First-principles data

| Compound | Symmetry | measured | Method | Cell volume per atom [Å^3/atom] |
|---|---|---|---|---|
| CuFeCl6 | P2/c | - | r²SCAN+rVV10 | 22.4 |
| CsTlPo | P-43m | - | DFT-PBE | 49.8 |
| SrMn2N2 | P-3m1 | - | r²SCAN+rVV10 | 13.7 |
| CsSnIBr2 | P4/mbm | - | r²SCAN+rVV10 | 40.0 |
| Ba2AuBi | Fm-3m | - | r²SCAN+rVV10 | 35.5 |
| MgRh2Tl | Cmmm | - | DFT-r2SCAN | 16.2 |
| Sr2CoPoO6 | P21/c | - | r²SCAN+U | 13.4 |
| Li2SrSnS4 | I-42m | volume = 21.94 Å³/atom (296 K, diffraction) | DFT-r2SCAN | 22.4 |
| MnS (manganous sulfide) | P-3m1 | MnS (F-43m): volume = 21.95 Å³/atom (diffraction) | r²SCAN+rVV10 | 20.0 |
| WMoReC3 | R3 | - | DFT-PBE | 10.3 |
| K2LaIrO6 | Fm-3m | - | DFT-r2SCAN | 15.4 |
| Mg3In2Te6 | C2 | - | DFT-PBE | 36.1 |
| MnPtO4 | I41md | - | DFT-r2SCAN | 10.0 |
| cristobalite-type BAsO4 | I-4 | volume = 11.26 Å³/atom (diffraction) | r²SCAN+rVV10 | 11.2 |
| MnWCl5 | P-6 | - | r²SCAN+U | 30.3 |
| Pd2SeSCl2 | Cm | - | r²SCAN+rVV10 | 22.2 |